DFT results

LaAgTiO₄ (P4/nmm, tetragonal) (pressurized to 12 GPa) was studied in hybrid DFT (HSE06), where its volume equals 12.3 Å³/atom. As measured, LaAgTiO4 (P4/nmm) at ambient pressure has a volume of 13.31 Å³/atom (diffraction).
Within DFT (LDA), Hf₂STe₃ (P3̄m1, trigonal) (remark: doubtful: it includes the strain energy of another functional's geometry) is found to have a formation energy of -1.00 eV/atom.